First-principles data

According to HSE06+D3, SbSiTe3 in R-3 has a calculated least direct gap of 0.71 eV, a calculated band gap with spin-orbit coupling of 0.42 eV, a density of 5.94 g/cm³ and an energy above competing phases of -22 meV/atom. Measurements on it find a band gap of 0.6 eV (powder, optical absorption edge).
At the optB86b-vdW level, Bi4CaTe7 in P-3m1 shows a calculated least direct gap of 0.45 eV.
At the DFT-HSE06 level, olivine-type GaYCaO4 shows a calculated least direct gap of 5.37 eV.
According to DFT-HSE06, HfAg2TeO6 in R3 has a calculated least direct gap of 2.40 eV.